Relaxed structures from a DFT study of Rh on La's site in LaAlO3 (R-3c)

They can include metastable forms and reference structures, such as a clean host or a free molecule. Learned potentials proposed many of the starting structures, and made any amorphous part.

A periodic cell (Al16La15O48Rh), relaxed in r2SCAN with forces of up to 0.13 eV/Å left:
80
Lattice="-5.3688 3.0997 8.7405 -5.3688 -3.0997 -8.7405 0 -6.1993 8.7405" pbc="T T T"
Rh -4.898 -3.922 -5.464
Al -8.013 -1.561 -4.394
Al -2.739 -1.549 -4.362
O -5.232 -4.512 -3.497
O -6.814 -2.309 -3.16
O -4.054 -2.087 -3.15
Al -5.359 -3.062 -2.228
O -6.618 -4.073 -1.177
O -3.95 -3.866 -1.18
La -8.033 -1.548 -1.143
La -2.683 -1.546 -1.099
La -5.381 -6.215 -1.048
O -5.487 -1.638 -0.963
Al -0.038 0.011 0.038
O -5.332 -7.649 0.967
O -2.592 -3.066 1.041
O -7.944 -3.005 0.969
O -1.533 -0.632 0.956
O -6.78 -5.42 1.147
O -4.099 -5.3 1.087
La -5.327 -3.132 1.077
O -6.85 -0.533 1.089
O -4.169 -0.859 1.194
O -9.582 -0.828 1.304
Al -7.953 -1.558 2.125
Al -5.38 -6.24 2.204
Al -2.658 -1.502 2.17
O -3.932 -6.854 3.226
O -6.58 -2.233 3.168
O -1.129 -2.156 3.16
O -6.715 -6.968 3.275
La -7.997 -4.745 3.273
O -5.438 -4.663 3.324
La -2.728 -4.684 3.274
O -9.298 -2.491 3.274
O -3.853 -2.481 3.32
La -5.318 0.02 3.273
O -2.832 -0.023 3.323
O -8.303 -0.103 3.389
Al -0.044 -3.192 4.426
Al -5.353 -3.096 4.37
La -5.378 -6.245 5.423
O -8.026 -6.137 5.404
O -2.54 -6.115 5.354
O -6.843 -3.71 5.414
O -5.286 -1.508 5.387
La -2.672 -1.476 5.425
O -1.484 -3.629 5.459
La -8.008 -1.543 5.524
O -6.785 0.711 5.508
O -4.097 0.897 5.461
O -4.151 -3.955 5.561
O -9.535 -3.919 5.584
Al -5.354 -0.016 6.548
Al -8.053 -4.656 6.568
Al -2.688 -4.651 6.555
O -6.582 -5.379 7.525
O -1.206 -5.363 7.511
O -3.91 -5.628 7.646
La -5.343 -3.145 7.643
O -6.624 -0.927 7.646
O -3.939 -0.751 7.57
O -9.27 -5.605 7.73
O -8.119 -3.166 7.722
O -5.413 1.486 7.728
O -2.788 -3.19 7.765
Al -5.366 -6.197 8.734
Al -8.049 -1.571 8.743
Al -2.679 -1.554 8.723
O -5.238 -4.581 9.728
La -5.4 -0.037 9.768
La -2.645 -4.669 9.872
La -8.129 -4.629 9.871
O -6.791 -2.378 9.903
O -4.104 -2.129 9.875
Al -5.382 -3.113 10.919
O -6.664 -4.104 11.971
O -3.983 -3.821 11.968
O -5.519 -1.617 12.12
La -5.364 -3.152 14.217

A periodic cell (Al16La15O48Rh, charge +4), relaxed in r2SCAN with forces of up to 0.21 eV/Å left:
80
Lattice="-5.3688 3.0997 8.7405 -5.3688 -3.0997 -8.7405 0 -6.1993 8.7405" pbc="T T T"
Rh -6.211 -3.096 -5.466
O -4.477 -3.085 -5.458
O -6.608 -2.561 -3.562
O -3.93 -2.249 -3.21
O -5.072 -4.76 -3.123
Al -5.296 -3.16 -2.214
O -6.706 -3.948 -1.194
O -5.558 -1.546 -1.172
La -5.346 -6.197 -1.093
La -8.03 -1.557 -1.09
La -2.668 -1.544 -1.102
O -3.985 -3.713 -0.958
Al -8.034 -4.659 -0.007
O -5.073 -7.637 0.937
O -6.69 -5.537 1.04
La -5.341 -3.162 1.043
O -3.982 -0.9 0.978
O -9.295 -0.848 1.022
O -7.842 -3.139 1.064
O -2.384 -3.063 1.121
O -3.967 -5.254 1.204
O -6.717 -0.638 1.247
O -1.224 -0.536 1.376
Al -5.295 -6.241 2.133
Al -8.017 -1.694 2.084
Al -2.74 -1.605 2.143
O -6.612 -7.313 3.146
O -3.995 -2.46 3.189
O -9.308 -2.426 3.212
O -3.943 -6.871 3.343
La -8.038 -4.65 3.272
O -5.559 -4.708 3.292
La -2.674 -4.649 3.279
La -5.333 0.006 3.276
O -2.84 0.002 3.272
O -6.735 -2.119 3.371
O -1.225 -1.971 3.405
Al -10.663 -3.058 4.419
Al -5.353 -3.098 4.383
Al -2.65 -7.605 4.468
O -9.341 -4.047 5.349
O -6.725 0.621 5.287
O -7.765 -6.235 5.437
O -3.998 -3.973 5.382
La -5.321 -6.186 5.478
O -2.468 -6.161 5.489
O -6.678 -3.775 5.534
O -1.323 -3.755 5.51
La -8.037 -1.604 5.532
O -5.159 -1.546 5.455
La -2.702 -1.618 5.556
O -3.991 0.897 5.564
Al -8.008 -4.666 6.542
Al -2.662 -4.639 6.557
Al -5.356 -0.011 6.558
O -9.355 -5.582 7.513
O -4.013 -5.515 7.57
O -8.208 -3.098 7.643
La -5.368 -3.099 7.645
O -2.825 -3.097 7.643
O -6.698 -0.869 7.563
O -6.698 -5.33 7.729
O -1.336 -5.344 7.747
O -4.016 -0.681 7.722
O -5.569 1.55 7.713
Al -5.354 -6.187 8.731
Al -8.006 -1.533 8.749
Al -10.665 -6.137 8.763
La -2.7 -4.58 9.732
O -6.675 -2.427 9.75
O -5.157 -4.657 9.84
La -8.036 -4.597 9.757
La -5.313 -0.018 9.815
O -3.997 -2.23 9.912
Al -5.356 -3.103 10.909
O -6.744 -4.091 11.913
O -5.574 -1.493 12
O -4.008 -3.742 12.11
Al -2.745 -4.593 13.149
La -5.341 -3.039 14.246

A periodic cell (Al16La15O48Rh, charge -2, atomic moments summing to 2 μB), relaxed in r2SCAN:
80
Lattice="-5.3688 3.0997 8.7405 -5.3688 -3.0997 -8.7405 0 -6.1993 8.7405" pbc="T T T"
Rh -5.1 -2.639 -5.464
Al -5.376 -6.162 -4.386
O -5.242 -4.674 -3.247
O -6.812 -2.37 -3.183
O -4.042 -2.174 -3.185
Al -5.376 -3.113 -2.209
La -5.38 -6.201 -1.112
O -6.669 -4.043 -1.128
O -3.975 -3.801 -1.094
La -8.057 -1.561 -1.095
La -2.678 -1.561 -1.079
O -5.514 -1.606 -1.022
Al -5.362 -0.001 -0.006
Al -0.005 -0.014 0.018
O -5.228 -7.688 0.992
O -7.879 -3.068 1.045
O -2.534 -3.078 1.028
O -9.383 -0.886 0.995
O -6.783 -5.519 1.092
O -4.099 -5.256 1.141
La -5.369 -3.091 1.086
O -4.073 -0.858 1.098
O -1.426 -0.679 1.054
O -6.739 -0.622 1.149
Al -5.386 -6.195 2.174
Al -8.082 -1.549 2.189
Al -2.646 -1.539 2.195
O -6.7 -7.09 3.226
O -9.33 -2.539 3.216
O -3.997 -2.496 3.205
O -3.944 -6.837 3.273
La -8.063 -4.666 3.274
O -5.55 -4.692 3.329
La -2.669 -4.628 3.275
O -1.348 -2.342 3.273
O -6.665 -2.247 3.281
O -8.155 -0.052 3.325
O -2.899 -0.053 3.336
La -5.376 -0.018 3.275
Al -5.372 -3.106 4.374
Al -8.039 1.535 4.375
Al -2.665 1.524 4.36
La -5.382 -6.265 5.429
O -2.502 -6.178 5.406
O -7.907 -6.147 5.398
O -4.084 -3.992 5.449
La -8.125 -1.529 5.414
O -5.169 -1.519 5.403
La -2.616 -1.516 5.412
O -9.445 -3.955 5.458
O -6.763 -3.694 5.53
O -1.4 -3.733 5.519
O -6.757 0.666 5.461
O -4.085 0.942 5.502
Al -5.363 -0.017 6.549
Al -2.695 -4.662 6.553
Al -8.054 -4.646 6.555
O -9.365 -5.582 7.574
O -3.985 -5.609 7.574
O -6.666 -5.354 7.642
O -1.298 -5.345 7.638
La -5.368 -3.104 7.644
O -6.66 -0.963 7.586
O -3.973 -0.688 7.642
O -8.228 -3.159 7.718
O -2.868 -3.154 7.707
O -5.529 1.499 7.679
Al -8.055 -1.567 8.737
Al -2.7 -1.556 8.74
O -5.187 -4.605 9.757
O -6.783 -2.432 9.845
La -8.101 -4.696 9.861
La -2.626 -4.703 9.874
O -4.1 -2.138 9.884
La -5.373 0.073 9.877
Al -5.371 -3.108 10.916
O -6.652 -4.056 11.963
O -3.976 -3.8 12.003
O -5.527 -1.613 12.088
La -5.359 -3.095 14.202

A periodic cell (Al16La15O48Rh, charge -4), relaxed in r2SCAN with forces of up to 0.10 eV/Å left:
80
Lattice="-5.3688 3.0997 8.7405 -5.3688 -3.0997 -8.7405 0 -6.1993 8.7405" pbc="T T T"
Al -5.373 -3.102 -8.701
Rh -5.828 -3.358 -5.106
Al -2.723 -1.575 -4.396
O -4.022 -2.191 -3.174
O -5.204 -4.761 -3.131
O -6.825 -2.269 -3.116
Al -5.356 -3.091 -2.196
La -5.385 -6.203 -1.088
O -6.645 -3.98 -1.089
O -3.963 -3.769 -1.082
La -2.677 -1.555 -1.103
La -8.053 -1.532 -1.08
O -5.477 -1.566 -1.046
O -5.263 -7.689 1.005
O -2.587 -3.102 1.03
O -9.408 -0.892 1.015
O -1.469 -0.719 0.986
O -6.78 -5.507 1.088
O -4.103 -5.302 1.103
O -7.916 -3.076 1.074
La -5.375 -3.105 1.083
O -4.108 -0.9 1.084
O -6.77 -0.633 1.083
Al -5.377 -6.239 2.198
Al -2.681 -1.551 2.159
Al -8.097 -1.525 2.197
O -3.977 -2.459 3.234
O -1.357 -2.46 3.189
O -6.642 -2.23 3.248
O -2.982 0.033 3.224
O -6.734 -6.958 3.27
O -3.932 -6.819 3.26
La -8.04 -4.663 3.269
O -5.497 -4.651 3.287
La -2.68 -4.641 3.28
O -9.3 -2.525 3.271
O -8.058 -0.01 3.283
La -5.414 0.002 3.269
Al -8.049 -7.726 4.352
Al -5.362 -3.09 4.373
La -2.505 -1.435 5.311
La -5.386 -6.307 5.395
O -2.543 -6.191 5.427
O -7.951 -6.142 5.44
La -8.14 -1.5 5.387
O -5.208 -1.526 5.421
O -9.469 -4.004 5.459
O -4.117 -4.014 5.465
O -1.408 -3.775 5.471
O -6.794 -3.699 5.469
O -6.759 0.681 5.466
O -4.088 0.927 5.457
Al -2.697 -4.648 6.55
Al -5.347 -0.011 6.541
Al -8.053 -4.629 6.551
O -3.949 -5.573 7.626
O -9.334 -5.538 7.638
O -6.63 -5.302 7.624
O -1.272 -5.332 7.619
La -5.343 -3.086 7.621
O -6.639 -0.922 7.618
O -3.956 -0.656 7.636
O -5.486 1.538 7.642
O -8.215 -3.114 7.664
O -2.827 -3.131 7.684
Al -5.355 -6.187 8.728
Al -8.054 -1.563 8.727
Al -2.698 -1.542 8.723
O -5.194 -4.628 9.8
O -6.794 -2.451 9.832
O -4.112 -2.158 9.835
La -8.138 -4.694 9.891
La -2.599 -4.705 9.901
La -5.379 0.101 9.897
Al -5.369 -3.098 10.907
O -6.651 -3.998 11.991
O -3.982 -3.748 12.012
O -5.488 -1.604 12.051
Al -5.363 -0.005 13.098
La -5.376 -3.103 14.195

A periodic cell (Al16La15O48Rh, charge -3, atomic moments summing to 1 μB), relaxed in r2SCAN with forces of up to 0.13 eV/Å left:
80
Lattice="-5.3688 3.0997 8.7405 -5.3688 -3.0997 -8.7405 0 -6.1993 8.7405" pbc="T T T"
Al -5.374 -3.102 -8.711
Rh -5.131 -2.691 -5.462
Al -5.376 -6.159 -4.388
O -5.242 -4.672 -3.246
O -6.801 -2.343 -3.177
O -3.954 -2.155 -3.076
Al -5.364 -3.109 -2.22
La -5.375 -6.19 -1.125
O -6.689 -4.037 -1.147
O -4.001 -3.828 -1.072
La -8.061 -1.564 -1.096
La -2.672 -1.554 -1.066
O -5.528 -1.617 -1.008
O -5.257 -7.602 0.884
O -7.892 -3.053 1.029
O -2.527 -3.072 1.02
O -9.365 -0.865 0.988
O -6.774 -5.471 1.096
La -5.372 -3.091 1.088
O -4.065 -0.851 1.096
O -1.424 -0.677 1.053
O -4.09 -5.238 1.168
O -6.733 -0.62 1.159
Al -5.387 -6.204 2.169
Al -8.082 -1.548 2.193
Al -2.643 -1.537 2.196
O -6.734 -7.059 3.198
O -9.328 -2.549 3.21
O -4.001 -2.497 3.199
O -3.93 -6.814 3.272
La -8.056 -4.674 3.278
O -5.548 -4.696 3.34
La -2.674 -4.633 3.276
O -1.361 -2.364 3.272
O -6.671 -2.269 3.276
O -2.907 -0.056 3.341
La -5.384 -0.018 3.272
O -8.11 -0.064 3.351
Al -5.373 -3.112 4.378
Al -8.045 1.53 4.379
Al -2.665 1.524 4.356
La -5.365 -6.331 5.378
O -2.49 -6.162 5.38
O -7.908 -6.141 5.388
La -8.138 -1.512 5.408
O -5.172 -1.514 5.392
La -2.607 -1.507 5.407
O -4.077 -3.976 5.452
O -9.443 -3.948 5.458
O -6.766 -3.682 5.541
O -1.396 -3.724 5.529
O -6.719 0.696 5.456
O -4.066 0.936 5.518
Al -2.699 -4.67 6.549
Al -8.052 -4.648 6.561
Al -5.362 -0.021 6.551
O -9.37 -5.599 7.557
O -3.993 -5.618 7.558
O -6.674 -5.369 7.642
O -1.308 -5.383 7.618
La -5.38 -3.121 7.647
O -6.681 -0.964 7.566
O -3.986 -0.713 7.642
O -8.232 -3.171 7.734
O -2.859 -3.171 7.725
O -5.517 1.484 7.699
Al -5.365 -6.2 8.729
Al -8.06 -1.575 8.741
Al -2.704 -1.556 8.739
O -5.176 -4.602 9.748
O -6.775 -2.419 9.844
La -8.169 -4.714 9.908
La -2.608 -4.704 9.88
O -4.093 -2.136 9.897
La -5.369 0.083 9.883
Al -5.375 -3.11 10.911
O -6.658 -4.058 11.95
O -3.994 -3.816 12.008
O -5.526 -1.618 12.094
La -5.358 -3.103 14.202

A periodic cell (Al16La15O48Rh, charge -1, atomic moments summing to 1 μB), relaxed in r2SCAN with forces of up to 0.12 eV/Å left:
80
Lattice="-5.3688 3.0997 8.7405 -5.3688 -3.0997 -8.7405 0 -6.1993 8.7405" pbc="T T T"
Rh -4.938 -3.851 -5.464
Al -8.011 -1.566 -4.395
Al -2.732 -1.554 -4.365
O -5.249 -4.514 -3.47
O -6.823 -2.302 -3.139
O -4.052 -2.08 -3.145
Al -5.358 -3.069 -2.228
O -6.614 -4.075 -1.164
O -3.939 -3.876 -1.191
La -5.375 -6.211 -1.062
La -2.673 -1.561 -1.099
La -8.039 -1.55 -1.129
O -5.474 -1.648 -0.954
Al -5.368 -0.003 -0.005
Al -0.032 0.007 0.038
O -5.335 -7.639 0.948
O -7.947 -3.001 0.944
O -1.542 -0.63 0.949
O -2.602 -3.059 1.024
O -4.107 -5.29 1.084
La -5.338 -3.132 1.083
O -6.857 -0.55 1.092
O -6.786 -5.419 1.158
O -4.173 -0.851 1.203
O -9.572 -0.815 1.28
Al -5.377 -6.243 2.204
Al -7.998 -1.58 2.158
Al -2.658 -1.51 2.174
O -3.914 -6.853 3.214
O -6.559 -2.243 3.153
O -1.16 -2.189 3.151
O -6.699 -6.993 3.278
La -8 -4.737 3.273
O -5.429 -4.678 3.342
La -2.709 -4.674 3.273
O -9.209 -2.647 3.279
O -3.863 -2.492 3.313
La -5.335 0.01 3.276
O -2.84 -0.036 3.334
O -8.256 -0.092 3.395
Al -5.351 -3.097 4.371
O -2.548 -6.11 5.348
La -5.377 -6.251 5.415
O -8.027 -6.133 5.394
O -6.839 -3.703 5.424
O -5.287 -1.5 5.373
La -2.646 -1.482 5.409
O -1.467 -3.634 5.451
La -8.042 -1.546 5.484
O -6.787 0.721 5.528
O -4.103 0.908 5.46
O -9.538 -3.917 5.612
O -4.147 -3.943 5.572
Al -5.354 -0.021 6.55
Al -8.051 -4.657 6.571
Al -2.682 -4.651 6.554
O -6.578 -5.397 7.514
O -1.202 -5.377 7.501
O -3.928 -0.766 7.548
O -3.904 -5.634 7.649
La -5.349 -3.135 7.642
O -6.613 -0.942 7.649
O -9.269 -5.608 7.72
O -8.107 -3.181 7.742
O -5.407 1.474 7.738
O -2.773 -3.2 7.772
Al -8.044 -1.573 8.741
Al -2.679 -1.556 8.72
O -5.254 -4.579 9.719
La -5.381 -0.008 9.809
La -8.136 -4.654 9.886
La -2.64 -4.673 9.88
O -6.799 -2.373 9.921
O -4.115 -2.131 9.859
Al -5.382 -3.115 10.919
O -3.971 -3.835 11.947
O -6.647 -4.1 11.982
O -5.515 -1.639 12.135
Al -5.371 -0.063 13.133
La -5.361 -3.143 14.213

A periodic cell (Al16La15O48Rh, charge +1, atomic moments summing to 1 μB), relaxed in r2SCAN with forces of up to 0.16 eV/Å left:
80
Lattice="-5.3688 3.0997 8.7405 -5.3688 -3.0997 -8.7405 0 -6.1993 8.7405" pbc="T T T"
Al -5.379 -3.09 -8.707
Rh -5.196 -3.623 -4.748
O -6.54 -2.56 -3.619
O -4.054 -2.485 -3.382
O -5.256 -4.73 -3.165
Al -5.371 -3.053 -2.082
O -5.481 -1.412 -1.29
O -6.778 -3.761 -1.133
La -8.101 -1.514 -1.069
La -2.657 -1.51 -1.061
La -5.363 -6.256 -1.009
O -4.064 -3.705 -0.944
Al -2.678 -4.641 0.007
O -6.661 -5.476 0.945
O -9.375 -0.911 0.927
O -1.407 -0.826 0.947
O -4.06 -0.961 0.958
O -5.311 -7.746 1.086
O -3.99 -5.462 1.082
La -5.381 -3.102 1.135
O -6.718 -0.802 1.088
O -8.018 -3.18 1.256
O -2.538 -3.184 1.29
Al -5.377 -6.236 2.185
Al -8.083 -1.519 2.168
Al -2.665 -1.474 2.167
O -5.442 -4.536 3.146
O -2.893 0.147 3.069
O -6.817 -6.805 3.232
La -2.735 -4.693 3.25
La -5.337 0.027 3.24
O -8.251 0.079 3.165
La -8.034 -4.699 3.253
O -3.961 -2.273 3.338
O -4.043 -6.78 3.387
O -9.448 -2.162 3.36
O -6.717 -2.172 3.378
O -1.194 -1.929 3.413
Al -2.718 -7.747 4.331
Al -5.356 -3.102 4.372
O -9.386 -4.048 5.318
O -6.682 0.645 5.312
La -5.38 -6.188 5.408
O -4.026 -4.016 5.359
O -6.709 -3.934 5.426
O -1.365 -3.905 5.372
La -7.922 -1.578 5.493
La -2.747 -1.565 5.479
O -3.923 0.675 5.47
O -7.905 -6.36 5.602
O -2.643 -6.333 5.59
O -5.302 -1.65 5.601
Al -8.045 -4.664 6.546
Al -2.7 -4.653 6.54
Al -5.362 -0.004 6.554
O -8.171 -2.996 7.497
O -2.742 -2.999 7.502
O -5.431 1.633 7.496
O -9.41 -5.383 7.632
O -4.036 -5.363 7.675
O -1.343 -5.293 7.684
La -5.352 -3.136 7.681
O -6.762 -0.688 7.651
O -6.74 -5.268 7.777
O -4.075 -0.671 7.777
Al -5.38 -6.183 8.734
Al -2.696 -1.539 8.738
O -6.681 -2.468 9.68
La -8.116 -4.658 9.835
La -2.642 -4.646 9.822
O -3.976 -2.409 9.828
La -5.383 0.052 9.796
O -5.262 -4.744 9.963
Al -5.376 -3.101 10.905
O -5.489 -1.406 11.818
O -6.766 -3.836 11.996
O -4.106 -3.712 12.187
Al -2.664 -4.661 13.033
Al -5.363 -0.12 13.101
La -5.385 -3.142 14.223

A periodic cell (Al16La15O48Rh, charge +3, atomic moments summing to 0.9 μB), relaxed in r2SCAN with forces of up to 0.16 eV/Å left:
80
Lattice="-5.3688 3.0997 8.7405 -5.3688 -3.0997 -8.7405 0 -6.1993 8.7405" pbc="T T T"
Rh -6.188 -3.103 -5.468
O -4.42 -3.103 -5.468
O -6.606 -2.545 -3.535
O -5.062 -4.746 -3.138
O -3.92 -2.182 -3.137
Al -5.293 -3.136 -2.22
O -6.699 -3.966 -1.199
La -5.344 -6.198 -1.091
La -8.042 -1.555 -1.093
O -5.581 -1.548 -1.13
La -2.671 -1.54 -1.098
O -3.993 -3.721 -0.956
Al -8.033 -4.664 -0.008
O -5.062 -7.653 0.956
O -6.691 -5.559 1.033
La -5.332 -3.159 1.049
O -9.288 -0.914 0.951
O -3.99 -0.898 0.989
O -7.804 -3.152 1.064
O -2.395 -3.069 1.12
O -3.978 -5.257 1.199
O -6.728 -0.614 1.27
O -1.226 -0.556 1.348
Al -8.033 -1.698 2.075
Al -2.729 -1.598 2.145
Al -5.294 -6.246 2.153
O -6.611 -7.297 3.152
O -9.307 -2.482 3.182
O -3.997 -2.453 3.19
O -5.582 -4.681 3.283
La -2.681 -4.651 3.281
La -8.045 -4.647 3.272
La -5.329 0.007 3.276
O -2.826 0.001 3.273
O -3.939 -6.806 3.376
O -6.744 -2.098 3.38
O -1.226 -1.992 3.397
Al -10.665 -3.057 4.403
Al -5.356 -3.094 4.381
Al -2.669 -7.599 4.477
O -6.734 0.602 5.27
O -7.77 -6.23 5.437
O -9.35 -4.044 5.351
O -4.003 -3.983 5.379
La -5.323 -6.201 5.471
O -2.427 -6.149 5.492
O -6.685 -3.764 5.538
O -1.323 -3.737 5.516
La -8.043 -1.594 5.524
La -2.689 -1.608 5.548
O -5.151 -1.548 5.459
O -3.994 0.893 5.554
Al -8.014 -4.662 6.543
Al -2.661 -4.636 6.559
Al -5.359 -0.009 6.553
O -9.362 -5.572 7.512
O -4.015 -5.526 7.563
O -8.216 -3.097 7.642
La -5.367 -3.1 7.645
O -2.84 -3.098 7.644
O -6.699 -0.878 7.558
O -6.701 -5.319 7.734
O -4.013 -0.672 7.726
O -5.584 1.553 7.673
O -1.331 -5.326 7.756
Al -5.358 -6.188 8.736
Al -8.011 -1.535 8.749
Al -10.664 -6.157 8.766
La -2.689 -4.593 9.743
O -6.681 -2.435 9.747
O -5.15 -4.653 9.835
La -8.042 -4.607 9.766
La -5.32 -0.002 9.813
O -4.001 -2.219 9.914
Al -5.358 -3.103 10.91
O -6.75 -4.103 11.907
O -5.587 -1.515 12.007
O -4.005 -3.745 12.107
Al -2.729 -4.603 13.144
La -5.33 -3.046 14.244

A periodic cell (Al16La15O48Rh, charge +1, atomic moments summing to 1 μB), relaxed in r2SCAN with forces of up to 0.17 eV/Å left:
80
Lattice="-5.3688 3.0997 8.7405 -5.3688 -3.0997 -8.7405 0 -6.1993 8.7405" pbc="T T T"
Rh -6.301 -3.112 -5.46
O -6.633 -2.593 -3.53
O -3.941 -2.262 -3.152
O -5.097 -4.77 -3.111
Al -5.303 -3.15 -2.208
O -6.723 -3.952 -1.169
O -5.572 -1.544 -1.19
La -5.334 -6.207 -1.079
La -2.676 -1.581 -1.139
La -8.041 -1.543 -1.028
O -4.013 -3.724 -0.931
Al -5.365 -0.02 -0.012
O -5.097 -7.659 0.963
O -9.314 -0.871 0.984
O -3.985 -0.924 0.977
O -6.716 -5.548 1.056
O -7.903 -3.121 1.106
La -5.414 -3.135 1.087
O -2.357 -3.083 1.136
O -6.657 -0.747 1.146
O -4.005 -5.254 1.205
O -1.264 -0.541 1.356
Al -2.765 -1.635 2.142
Al -5.303 -6.254 2.171
Al -8.07 -1.533 2.216
O -6.64 -7.316 3.135
O -9.322 -2.468 3.249
O -3.988 -2.493 3.202
O -3.95 -6.843 3.336
O -5.577 -4.747 3.326
La -2.674 -4.724 3.288
La -8.043 -4.6 3.288
O -6.666 -2.275 3.329
O -8.012 -0.008 3.281
La -5.487 -0.007 3.289
O -2.854 -0.007 3.28
O -1.264 -1.992 3.451
Al -10.67 -3.069 4.41
Al -5.363 -3.137 4.382
Al -8.069 1.508 4.359
La -5.279 -6.248 5.444
O -9.375 -4.076 5.367
O -4.022 -3.985 5.404
La -8.055 -1.537 5.439
O -5.171 -1.542 5.443
O -6.658 0.708 5.422
O -7.732 -6.247 5.456
O -2.53 -6.214 5.485
O -1.347 -3.783 5.51
O -6.705 -3.76 5.56
La -2.729 -1.634 5.573
O -3.986 0.888 5.587
Al -8.031 -4.666 6.563
Al -2.686 -4.67 6.559
Al -5.365 -0.006 6.586
O -9.383 -5.59 7.516
O -4.032 -5.517 7.592
O -6.716 -0.904 7.561
O -8.255 -3.107 7.652
La -5.43 -3.112 7.658
O -2.845 -3.109 7.651
O -4.029 -0.698 7.729
O -5.571 1.528 7.748
O -1.352 -5.361 7.75
O -6.717 -5.31 7.764
Al -10.673 -6.172 8.783
Al -8.03 -1.556 8.754
Al -2.686 -1.557 8.756
La -2.731 -4.593 9.743
O -6.706 -2.472 9.753
La -8.052 -4.692 9.879
O -5.172 -4.693 9.887
O -4.022 -2.252 9.903
La -5.275 0.018 9.863
Al -5.364 -3.089 10.936
O -6.667 -3.939 11.994
O -5.573 -1.466 11.976
O -3.992 -3.725 12.121
Al -2.762 -4.588 13.171
La -5.41 -3.095 14.226

A periodic cell (Al16La15O48Rh, charge +1, atomic moments summing to 1 μB), relaxed in r2SCAN with forces of up to 0.22 eV/Å left:
80
Lattice="-5.3688 3.0997 8.7405 -5.3688 -3.0997 -8.7405 0 -6.1993 8.7405" pbc="T T T"
Rh -6.273 -3.045 -5.557
O -6.603 -2.569 -3.595
O -5.105 -4.768 -3.111
O -3.924 -2.263 -3.149
Al -5.311 -3.135 -2.23
O -6.743 -3.919 -1.2
O -5.586 -1.519 -1.224
La -5.338 -6.19 -1.102
La -2.683 -1.569 -1.148
La -8.052 -1.532 -1.035
O -4.038 -3.711 -0.926
Al -10.701 0.009 0.03
O -6.702 -5.545 1.01
O -9.33 -0.888 0.966
O -4.002 -0.938 0.954
O -5.192 -7.764 1.118
O -7.895 -3.122 1.105
La -5.413 -3.124 1.079
O -6.668 -0.741 1.129
O -4.015 -5.339 1.161
O -2.402 -3.132 1.159
O -1.3 -0.624 1.269
Al -2.752 -1.627 2.114
Al -5.333 -6.233 2.189
Al -8.075 -1.526 2.204
O -6.685 -7.197 3.187
O -9.317 -2.462 3.243
O -3.976 -2.437 3.219
O -2.82 0.05 3.207
O -5.563 -4.69 3.276
La -2.688 -4.713 3.282
La -8.051 -4.588 3.277
O -6.667 -2.243 3.327
O -8.032 0.017 3.25
La -5.479 0.003 3.275
O -3.973 -6.816 3.358
O -1.243 -1.932 3.414
Al -8.116 -7.661 4.42
Al -5.363 -3.116 4.374
Al -10.678 -3.05 4.391
Al -8.074 1.522 4.352
La -5.301 -6.233 5.439
O -9.39 -4.074 5.352
O -4.029 -3.988 5.382
La -8.052 -1.525 5.424
O -6.646 0.712 5.384
O -7.776 -6.243 5.508
O -2.522 -6.207 5.491
O -6.708 -3.775 5.534
O -1.358 -3.762 5.477
La -2.721 -1.599 5.534
O -5.182 -1.548 5.458
O -3.962 0.855 5.555
Al -2.69 -4.647 6.544
Al -8.042 -4.648 6.562
Al -5.365 0.002 6.568
O -9.406 -5.512 7.572
O -4.036 -5.496 7.587
O -8.254 -3.07 7.604
La -5.425 -3.097 7.641
O -2.853 -3.083 7.622
O -6.733 -0.86 7.558
O -1.347 -5.314 7.741
O -4.046 -0.679 7.735
O -5.559 1.56 7.684
O -6.728 -5.28 7.775
Al -5.371 -6.205 8.719
Al -8.04 -1.557 8.739
Al -2.689 -1.545 8.736
La -2.721 -4.582 9.731
O -6.703 -2.481 9.719
La -5.295 0.022 9.847
La -8.064 -4.685 9.877
O -5.168 -4.698 9.9
O -4.013 -2.256 9.898
Al -5.37 -3.08 10.922
O -5.59 -1.437 11.945
O -6.69 -3.913 11.976
O -4.021 -3.701 12.141
La -5.41 -3.084 14.222
